Computed values

When HfZrRu₂Bi₂ (P-4m2) is calculated with r2SCAN, the formation energy from the elements is -0.32 eV per atom. When SnSTe (P6₃mc) (+2% [1-100] uniaxial strain) is calculated with rVV10, the N(E) within ~0.2 eV of E_F is 0.393 states/eV per atom, the E_strained − E_unstrained is 0.479 meV per atom and the uniaxial stress σ (positive in tension) is 0.436 GPa. When BiSc₃In₂N₆ (P3m1) is calculated with HSE06, the atomic volume is 12.5 Å^3/atom. We ran PBEsol on Au₃Pt (I4/mmm) and found that its N(E) within ~0.2 eV of E_F is 0.337 states/eV per atom, its average electron speed at the Fermi level is 8.746 10⁵ m/s, its isotropically averaged Drude plasma energy is 6.799 eV, its unscreened plasma energy in the basal plane is 6.583 eV, its c-axis Drude plasma frequency is 7.210 eV and its ρ × λ (directional average) is 10.67 10⁻¹⁶ Ω m². When Rb₂LaBiTe₃S (Pm) is calculated with HSE06 (remark: doubtful), the effective mass of electrons is 0.30 m₀. Measurements on unstrained N2 (Pa-3) find a highest zone-centre phonon of 2328 cm⁻¹ (Raman). We ran rev-vdW-DF2 on N (P6₃/mmc) (+3% [11-20] uniaxial strain) (remark: without LO-TO splitting) and found that its highest phonon wavenumber at q = 0 (without LO–TO splitting) is 2367 cm^-1. We ran LDA on Sn₄TiS₄Se₆ (P3m1) (+0.75% equibiaxial strain in (0001)) (remark: doubtful: the gap is so narrow that the bands may be crossed or inverted) and found that its calculated E_gap is 0.05 eV. When Li₆SbO₅I (F-43m) is calculated with r2SCAN, the effective mass of electrons is 0.51 m₀. When Fe2GaAl (I4/mmm) is calculated with TASK, the N(E) within ~0.4 eV of E_F is 0.949 states/eV per atom, the near-E_F spin polarization is -73.72 % and the maximum site-projected spin moment is 2.357 Bohr magnetons. When Cu₂ZnGeTe₃S (Cm) (+3.6% uniaxial deformation along [010], cell otherwise fixed) is calculated with HSE06, the calculated minimum direct energy gap is 0.487 eV. When CaCd₂GeSi (I4mm) is calculated with PBEsol (remark: without LO-TO splitting), the highest phonon wavenumber at q = 0 (without LO–TO splitting) is 334 cm^-1. We ran PET-OMat-S (machine-learned potential) on Bi₂OTe₂ (Cmc2₁) and found that its atomic volume is 30.0 Å^3/atom. When RuPt (P-3m1) is calculated with PBEsol+DMFT, the calculated E_gap is 0.00 eV. When SrAgPdSi₂ (I-4m2) is calculated with SevenNet-l3i5 (machine-learned potential), the bulk modulus B is 83 GPa. When MgAl₂Se₃S (Cm) is calculated with r2SCAN (remark: doubtful), the directionally averaged hole effective mass (harmonic mean) is 0.833 m₀. When RbCaSbI₆ (P312) (-0.75% equibiaxial strain in (0001)) is calculated with HSE06, the calculated E_gap is 3.29 eV.